Simulation summary

| formula | symmetry | system | method | remark | highest-frequency Γ mode without LO–TO splitting [cm-1] | experiment |
|---|---|---|---|---|---|---|
| Zr₂Ti₃VO₂ | Imm2, #44 | -3.6% axial strain in the [010] direction | PET-MAD-S 1.6 (machine-learned potential) | without LO-TO splitting | 533 | - |
| RbCrF₆ | R-3, #148 | - | PET-OMat-S (machine-learned potential) | without LO-TO splitting | 641 | - |
| ZrNb₂C₂ | R-3m, #166 | - | MACE-MPA-0 (machine-learned potential) | without LO-TO splitting | 564 | - |
| ordered Zn₀.₅Hg₀.₅S | Pmn2₁, #31 | -1.5% (001) biaxial strain | PET-OMAD-S (machine-learned potential) | without LO-TO splitting | 332 | - |
| ordered Cd₀.₅Hg₀.₅S₀.₅Te₀.₅ | R3m, #160 | -1.2% (10-10) biaxial strain | DFT-PBEsol | without LO-TO splitting | 283 | - |
| Cu₃Ag | Cmmm, #65 | - | PET-OMat-S (machine-learned potential) | without LO-TO splitting | 237 | - |
| Lu₂AsBi | R-3m, #166 | -1.2% (0001) biaxial strain | HISS | without LO-TO splitting | 174 | - |
| ordered LiSrP₀.₅As₀.₅ | P-6m2, #187 | - | DFT-PBEsol | without LO-TO splitting | 410 | - |
| ordered Cd₀.₅Zn₀.₅Se | P-4m2, #115 | - | DFT-PBEsol | without LO-TO splitting | 203 | - |
| Nb₄Au | Fmmm, #69 | - | DFT-r2SCAN | without LO-TO splitting | 194 | - |
| AgAlTe₂ | Pmn2₁, #31 | -0.8% (100) biaxial strain | PET-OMat-S (machine-learned potential) | without LO-TO splitting | 338 | - |
| hexagonal MoTe₂ | - | -1% (0001) biaxial strain | rev-vdW-DF2 | without LO-TO splitting | 286 | unstrained MoTe2 (P63/mmc): highest zone-centre phonon 290 cm⁻¹ (micro-Raman) |
| HSbS₂ | C2/m, #12 | +0.8% (010) biaxial strain | r²SCAN+D3(BJ) | without LO-TO splitting | 2607 | - |
| La₃ScO | Pm-3m, #221 | - | DFT-PBEsol | without LO-TO splitting | 321 | - |
| stannite Cu2ZnGeSe4 | I-42m | -2.4% uniaxial strain along [100] | DFT (LDA) | without LO-TO splitting | 268 | - |
| V4GaSnC2 | P-6m2 | on the lattice of V4GaGeC2 | PET-OMat-S (machine-learned potential) | without LO-TO splitting | 705 | - |
| ScGe₂NbO₈ | I-4, #82 | - | DFT-r2SCAN | without LO-TO splitting | 806 | - |
| Ag₂CdPbS₂Se₂ | Fmm2, #42 | - | PET-OMAD-S (machine-learned potential) | without LO-TO splitting | 263 | - |
| TaMoPd2 | Cmmm | - | DFT-PBEsol | without LO-TO splitting | 228 | - |
| half-Heusler LiZnAs | F-43m | at 6 GPa | DFT-PBEsol | without LO-TO splitting | 374 | - |
| ordered Ba₀.₈Ca₀.₂Se | I4/mmm, #139 | - | DFT-r2SCAN | without LO-TO splitting | 200 | - |
| tetragonal Heusler Rh₂FeSb | - | - | SevenNet-l3i5 (machine-learned potential) | without LO-TO splitting | 171 | - |
| Pd₂InF₈ | C2/m, #12 | +0.5% axial strain in the [010] direction | PET-MAD-S 1.6 (machine-learned potential) | without LO-TO splitting | 583 | - |
| ordered GaP₀.₈Sb₀.₂ | Imm2, #44 | +1% (100) biaxial strain | DFT-PBEsol | without LO-TO splitting | 366 | - |